Computed values

PET-OMat-S (machine-learned potential) predicts that Al$_3$AsP$_2$ (P3m1, #156) has a V/N of 22 A^3/atom. DFT-PBE predicts that Pd5Hg (P3m1) (+0.5% biaxial strain in the (11-20) plane) has a V/N of 16 A^3/atom. DFT-PBE predicts that CoAuSn$_8$ (C222, #21) has a V/N of 25 A^3/atom. DFT-PBEsol gives NbV$_2$W$_3$ (Cmmm, #65) a V/N of 15 A^3/atom. DFT-PBEsol predicts that NbW$_2$ (Fmmm, #69) has a V/N of 16 A^3/atom. PBE+D3 gives In$_2$SeS (P$\bar{6}$m2, #187) a V/N of 28 A^3/atom. PBE+D3(BJ) gives CuPt-ordered Ga$_2$PAs a V/N of 22 A^3/atom. DFT-PBE gives Sr$_2$LaTaAs$_4$ (C2/m, #12) (ε_[010] = -0.5%, uniaxial) a V/N of 27 A^3/atom. DFT-PBEsol gives tetragonal diplatinum silicide a V/N of 15 A^3/atom. When it is measured, the volume is 15.49 Å³/atom (diffraction). DFT-PBEsol gives zinc-blende ZnS (F$\bar{4}$3m, #216) (+3% equibiaxial strain in (001)) a V/N of 20 A^3/atom. Experimentally, unstrained ZnS (F-43m) has a volume of 20.51 Å³/atom (diffraction). DFT-PBEsol gives Ge$_2$Si (P3m1, #156) a V/N of 22 A^3/atom. DFT-PBE gives SnGeO$_2$S$_2$ (Cmmm, #65) a V/N of 16 A^3/atom. DFT-r2SCAN predicts that Hf$_4$Ti$_3$N$_7$ (C2/m, #12) has a V/N of 11 A^3/atom. PET-MAD-S 1.6 (machine-learned potential) gives Ge$_4$Si (I$\bar{4}$m2, #119) a V/N of 22 A^3/atom. PET-OMat-S (machine-learned potential) gives Cu3Au-type PdCu$_3$ (-1% equibiaxial strain in (001)) a V/N of 13 A^3/atom. Measurements on unstrained PdCu3 (Pm-3m) find a volume of 12.56 Å³/atom (diffraction). DFT (LDA) predicts that HfNF (F$\bar{4}$3m, #216) (ε_[111] = -3.6%, uniaxial) has a V/N of 11 A^3/atom. DFT (LDA) gives germanium(IV) oxide (GeO$_2$) (I4$_1$/amd, #141) a V/N of 10 A^3/atom. In experiments on GeO2 (P42/mnm), the volume is 9.26 Å³/atom (diffraction). PET-OMat-S (machine-learned potential) predicts that MgSnO$_2$ (P3m1, #156) has a V/N of 16 A^3/atom. DFT-PBEsol predicts that MgSc$_2$Ga$_2$ (P4/mbm, #127) has a V/N of 19 A^3/atom. As measured, it has a volume of 20.07 Å³/atom (293 K, diffraction). PET-OMat-S+D3(BJ) (machine-learned potential) gives CaMg2As2 (P-3m1) (-0.8% biaxial strain in the (0001) plane) a V/N of 22 A^3/atom. Experiment gives unstrained CaMg2As2 (P-3m1) a volume of 23.26 Å³/atom (diffraction). MACE-MPA-0 (machine-learned potential) gives Ba$_2$BiNbO$_6$ (Pmm2, #25) a V/N of 18 A^3/atom. MACE-MPA-0 (machine-learned potential) predicts that In$_3$Ga$_2$N$_4$As (R3m, #160) has a V/N of 17 A^3/atom. DFT-r2SCAN gives RuCoNiSi$_6$ (P3m1, #156) a V/N of 13 A^3/atom. PET-OMat-S+D3(BJ) (machine-learned potential) predicts that GaAlAsSb (Pmm2, #25) has a V/N of 26 A^3/atom. MACE-MPA-0 (machine-learned potential) predicts that Na$_4$GeO$_3$ (Cc, #9) has a V/N of 16 A^3/atom. AM05 gives SnGe6Pb (P3m1) a V/N of 27 A^3/atom. PET-MAD-S 1.6 (machine-learned potential) predicts that Ag$_2$CuIn (P3m1, #156) (+0.75% equibiaxial strain in (0001)) has a V/N of 18 A^3/atom. DFT-PBEsol gives YGa$_5$N$_6$ (P$\bar{3}$m1, #164) a V/N of 10 A^3/atom. DFT-r2SCAN gives SrPb (Cmcm, #63) a V/N of 37 A^3/atom. In experiments on it, the volume is 35.66 Å³/atom (diffraction). PET-OMAD-S (machine-learned potential) gives CuBr (Pa-3) (at 2 GPa) a V/N of 19 A^3/atom. When CuBr (F-43m) at ambient pressure is measured, the volume is 23.09 Å³/atom (diffraction). DFT-PBEsol gives double perovskite caesium silver indium bromide a V/N of 33 A^3/atom. EAM (force field) predicts that Co2PtPd (P4mm) (-2.4% biaxial strain in the (110) plane) has a V/N of 13 A^3/atom.